First-principles data

When SbV3 (Pm-3n) is measured, the volume is 14.71 Å³/atom (diffraction).
Task: estimate the PW91 result for A15 SbV3 (space group Pm-3n).
Answer: atomic volume 15.0 Å^3/atom

In experiments on GeTe (Fm-3m), the volume is 27.27 Å³/atom (diffraction).
Task: estimate the PBEsol result for alpha-GeTe (space group R3m).
Answer: atomic volume 26.2 Å^3/atom

Task: estimate the PET-OMAD-S (machine-learned potential) result for CsRbBr2 (space group P4/mmm).
Answer: atomic volume 43.6 Å^3/atom

Q: What does PET-OMAD-S (machine-learned potential) give for AgGa2Ti (space group P4/mmm)?
A: The atomic volume is 15.6 Å^3/atom.

Q: What does PBEsol give for H8Hf3Ti (space group I4/mmm)?
A: The atomic volume is 8.1 Å^3/atom.

Experimentally, AlGeNa (P4/nmm) has a volume of 21.46 Å³/atom (diffraction).
Q: What does PET-OMat-S (machine-learned potential) give for AlGeNa (space group P4/nmm)?
A: The atomic volume is 21.8 Å^3/atom.

Experiment gives unstrained AlAs (F-43m) a volume of 22.67 Å³/atom (diffraction).
Task: estimate the GFN1-xTB (tight binding) result for zinc-blende AlAs (-2.4% axial strain in the [110] direction).
Answer: atomic volume 21.5 Å^3/atom

In the lab, unstrained La (Fm-3m) shows a volume of 37.13 Å³/atom (diffraction).
Task: estimate the PBEsol result for hexagonal close-packed La (biaxial ε∥ = -1.5%, (10-10) plane).
Answer: atomic volume 33.8 Å^3/atom

Task: estimate the PBEsol result for ZrHfC (space group R3m).
Answer: atomic volume 16.3 Å^3/atom

Task: estimate the MS2 result for CdS2Zn (space group P-4m2).
Answer: atomic volume 22.3 Å^3/atom

Experimentally, MgNi2Sn (Fm-3m) has a volume of 14.17 Å³/atom (diffraction).
Q: What does PBEsol give for L21 MgNi2Sn?
A: The atomic volume is 14.1 Å^3/atom.

Q: What does PBEsol give for BGaP2 (space group P-4m2)?
A: The atomic volume is 15.5 Å^3/atom.

Q: What does PET-OMat-S (machine-learned potential) give for TaTiW2 (space group Cmm2)?
A: The atomic volume is 16.8 Å^3/atom.

Experiment gives P2Zr (Pnma) a volume of 16.69 Å³/atom (diffraction).
Task: estimate the WC result for P2Zr (space group P6/mmm).
Answer: atomic volume 16.2 Å^3/atom

When Ag (P63/mmc) is measured, the volume is 18.04 Å³/atom (diffraction).
Q: What does PBEsol give for 4H-Ag (space group P63/mmc) (relaxed from P63/mmc)?
A: The atomic volume is 16.7 Å^3/atom.

Q: What does PBEsol give for IrRu2 (space group P-3m1)?
A: The atomic volume is 13.6 Å^3/atom.